## hafnium tungsten silicide Hf4WSi5 in R-3m, under 12 GPa pressure
PBEsol results
(V − V0)/V0: -7.148 %

## TaSi2 in I4/mmm
r2SCAN+rVV10 results
elastic stiffness coefficient c13: 108.0 GPa
elastic stiffness coefficient c33: 451.1 GPa
elastic stiffness coefficient c44: 203.2 GPa
Hill-averaged Poisson ratio: 0.183
longitudinal sound velocity vl (polycrystalline): 6.655 km s⁻¹
polycrystalline shear wave velocity: 4.146 km s⁻¹
experiment: TaSi2 (P6222): Poisson's ratio = 0.1892 (single crystal, resonant ultrasound spectroscopy)

## potassium niobium oxide in Pm-3m, (001) in-plane biaxial strain of +2%
HSE06 results
calculated minimum vertical band gap: 3.327 eV

## LaHfNO2 in I212121
r2SCAN results
lattice parameter along the a axis: 5.844 angstrom
b: 5.848 angstrom
c: 8.074 angstrom
mass density: 8.747 g cm⁻³
average nearest-neighbor distance: 2.169 angstrom
minimum first-shell coordination distance d_min of O: 2.107 angstrom

## GeHf5N8 in F-43m
PBEsol results
heat of formation: -1.48 eV atom⁻¹

## lead silicide PbSi2 in P3m1
PBE+rVV10L results
V/N: 26.0 Å3/atom

## Yb3YNi4Sb4 in P-43m, at 12 GPa
r2SCAN results
V/N: 18.9 Å3/atom

## ordered MgS0.5Te0.5 in P3m1, (11-20) in-plane biaxial strain of +2%
PBE0@PBE results
calculated minimum vertical band gap: 2.785 eV

## WMo in Cmmm
PET-OMat-S (machine-learned potential) results
bulk modulus B0: 271 GPa

## 4H-tin(IV) sulfide, (0001) in-plane biaxial strain of -0.8%
PBE+D3(BJ) results
V/N: 22.4 Å3/atom

## chromium manganese oxide CrMnO4 in P21/m, uniaxial strain ε = +0.8% along [001]
PBEsol results
V/N: 10.1 Å3/atom
experiment: unstrained CrMnO4 (Cmcm): volume = 12.84 Å³/atom (298 K, diffraction)

## ordered GeS0.6Te0.4 in I4/mmm
PET-OMat-S (machine-learned potential) results
heat of formation: -0.10 eV atom⁻¹

## Ta in Im-3m
vdW-DF-cx results
N(E) within ~0.2 eV of EF: 1.308 states/eV per atom
average Fermi velocity: 6.152 10⁵ m/s
shear modulus (VRH average): 64.17 GPa
isotropic Young's modulus in the Voigt–Reuss–Hill (VRH) scheme: 174.6 GPa
elastic stiffness coefficient c11: 285.8 GPa
elastic stiffness coefficient c12: 170.2 GPa
experiment: shear modulus = 69.2 GPa (bcc), Young's modulus = 186 GPa (bulk), C11 = 261 GPa (cubic, single crystal, 298 K, adiabatic), C12 = 161 GPa (bcc, single crystal, 298 K)

## ordered Zr0.375Ti0.625Si in Pmm2, under 6 GPa pressure
r2SCAN results
N(E) within ~0.4 eV of EF: 0.503 states/eV per atom

## FeMn2CSn in P4/mmm
PBE results
N(E) within ~0.2 eV of EF: 0.909 states/eV per atom
spin polarisation in the vicinity of the Fermi level: -8.17 %
max. atomic spin moment ms: 1.377 μB

## strontium hafnium titanium oxide Sr2HfTiO6 in Amm2, (001) in-plane biaxial strain of -2.4%
PBEsol results
lattice parameter along the a axis: 7.730 angstrom
b: 5.559 angstrom
c: 5.851 angstrom
mass density: 6.573 g cm⁻³
average nearest-neighbor distance: 2.053 angstrom
minimum first-shell coordination distance d_min of O: 1.845 angstrom

## BST50 in Pmm2, uniaxial strain ε = +2.25% along [100]
PBE results
electron effective mass: 0.61 mₑ

## romarchite (stannous oxide), (001) in-plane biaxial strain of +1.2%
PBE+D3(BJ) results
strain energy per atom: 2.481 meV/atom
average in-plane stress (tensile positive): 1.889 GPa

## GaAl2B3N6 in Amm2
LDA results
electron effective mass: 0.61 mₑ

## ilmenite LN
PBEsol results
calculated minimum vertical band gap: 3.957 eV
experiment: LiNbO3 (R3c): smallest direct gap = 3.9 eV (single crystal, 298 K, direct transition)

## rhombohedral tungsten disulphide, under biaxial strain of +2% in the (10-10) plane, other dimensions fixed
PBE+D3(BJ) results
frequency of the lowest Γ-point optical mode (negative values denote imaginary frequencies): 289.1 cm⁻¹

## indium gallium aluminum phosphide In2Ga3AlP6 in Cm
HSE06@PBE results
calculated energy band gap: 1.94 eV

## intermetallic LuNi2In4 in Pnma
PBE results
max. atomic spin moment ms: 0.000 μB

## PAsO4 in Pnma, (100) in-plane biaxial strain of -2%
r2SCAN+D3(BJ) results
V/N: 12.1 Å3/atom
experiment: unstrained PAsO4 (Pnma): volume = 12.71 Å³/atom (diffraction)

## β-hafnium nitride chloride
optB88-vdW results
harmonic average of the effective mass of holes over crystal directions: 0.987 mₑ

## intermetallic AgAu2In in F-43m
PBEsol results
frequency of the lowest Γ-point optical mode (negative values denote imaginary frequencies): 92.02 cm⁻¹

## rubidium vanadium rhenium oxide RbVReO6 in Ima2
PBE+U results
V/N: 15.7 Å3/atom

## niobium rhenium boride NbReB in Fmmm, +3% uniaxial deformation along [001], cell otherwise fixed
PBE results
average nearest-neighbor distance: 2.407 angstrom
minimum first-shell coordination distance d_min of Nb: 2.468 angstrom
largest Nb–ligand distance in the first coordination shell: 3.111 angstrom

## intermetallic AgCuIn4 in I422
PET-OMat-S (machine-learned potential) results
frequency of the lowest Γ-point optical mode (negative values denote imaginary frequencies): 43.71 cm⁻¹

## nickel in I4/mmm, under 2 GPa pressure
AM05 results
V/N: 10.3 Å3/atom
experiment: Ni (Fm-3m) at ambient pressure: volume = 10.94 Å³/atom (diffraction)

## VO2(B) in C2/m, -1% uniaxial strain along [100]
vdW-DF-cx results
N(E) within ~0.4 eV of EF: 0.417 states/eV per atom
spin polarisation in the vicinity of the Fermi level: 86.94 %
max. atomic spin moment ms: 1.098 μB

## platinum monoboride in P63/mmc, lattice fixed to that of LiB
r2SCAN+rVV10 results
N(E) within ~0.2 eV of EF: 0.338 states/eV per atom
average Fermi velocity: 6.791 10⁵ m/s